First-principles data

When La3Zn2Ga (P4/mmm) is calculated with r2SCAN+SOC, the density of states within about 0.4 eV of the Fermi energy is 0.880 states/eV per atom.
When Zr$_{2}$GeSi$_{2}$ (C2/c) is calculated with PBEsol (remark: without LO-TO splitting), the top zone-centre optical mode is 350 cm^-1.
We ran M11 on Cu$_{2}$ZnSiSeSTe$_{2}$ (Cm) and found that its theoretical electronic band gap is 5.44 eV.
When ordered Mg$_{0.5}$Cd$_{0.5}$Te (R3m) is calculated with r2SCAN, the theoretical electronic band gap is 1.83 eV.
When RbLaIn2Cl6 (R3) (+0.8% biaxial strain in the (10-10) plane) is calculated with PET-OMat-S (machine-learned potential), the strain-induced change in total energy is 0.145 meV per atom and the average in-plane stress (tensile positive) is 0.077 GPa.
We ran r2SCAN on 9R perovskite barium metasilicate (-1.5% uniaxial strain along [1-100]) and found that its V/N is 11.7 Å^3/atom.
When ordered Pd$_{2}$Ge$_{0.5}$Si$_{0.5}$ (P4/mmm) is calculated with AM05 (remark: doubtful), the density of states within about 0.2 eV of the Fermi energy is 0.365 states/eV per atom.
When RbPtO$_{6}$Cl (P312) (-1% uniaxial strain along [0001]) is calculated with r2SCAN0+SOC, the theoretical electronic band gap is 4.37 eV.
When MgZr3Zn2NiAl2 (Amm2) is calculated with WC, the density of states within about 0.2 eV of the Fermi energy is 0.360 states/eV per atom.
We ran AM05 on CaPdRuSiGe (C222$_{1}$) and found that its density of states within about 0.4 eV of the Fermi energy is 0.420 states/eV per atom.
We ran M06 on Sr$_{5}$MgS$_{6}$ (C2/m) and found that its theoretical electronic band gap is 4.38 eV.
When ordered Sn$_{0.125}$Si$_{0.875}$ (Amm2) (+1.5% uniaxial strain along [001]) is calculated with B3PW91, the theoretical electronic band gap is 1.20 eV.
In experiments on Cs2AgBiBr6 (Fm-3m), the highest zone-centre phonon is 177.3 cm⁻¹ (single crystal, multi-wavelength Raman spectroscopy). We ran r2SCAN on caesium silver bismuth bromide (Fm$\bar{3}$m) (remark: without LO-TO splitting) and found that its top zone-centre optical mode is 174 cm^-1.
We ran PBEsol on LaRh$_{2}$Pd$_{4}$ (I4/mmm) (remark: without LO-TO splitting) and found that its top zone-centre optical mode is 231 cm^-1.
We ran PBEsol on CaAl$_{2}$Se$_{4}$ (I$\bar{4}$) (remark: doubtful: two programs disagree under PBEsol) and found that its hole conductivity effective mass (directional harmonic mean) is 1.494 m_0.
We ran PBEsol on MgYIr$_{2}$In$_{2}$ (P$\bar{3}$m1) and found that its formation energy per atom is -0.38 eV/atom.